How well do first-principles methods describe RbO2 (I4/mmm)?

Lattice constant c. Calculations give 6.8 Å with PBEsol. Measurements give 7.04 Å, 7.004 Å (293 K, X-ray powder diffraction) and 7.03 Å (tetragonal CaC2 type).

Lattice constant a. Calculations give 4.072 Å with PBEsol. Measurements give 4.25 Å, 4.215 Å (293 K, X-ray powder diffraction) and 4.24 Å (tetragonal CaC2 type).

Volume. Calculations give 18.79 Å³/atom with PBEsol, 20.95 Å³/atom with PBE+D3, 17.19 Å³/atom with LDA, 20.97 Å³/atom with MACE-MPA-0 (machine-learned potential), 19.16 Å³/atom with r2SCAN, 18.86 Å³/atom with PET-OMAD-S (machine-learned potential) and 19.31 Å³/atom with r2SCAN+rVV10. Experiment gives 21.23 Å³/atom (diffraction).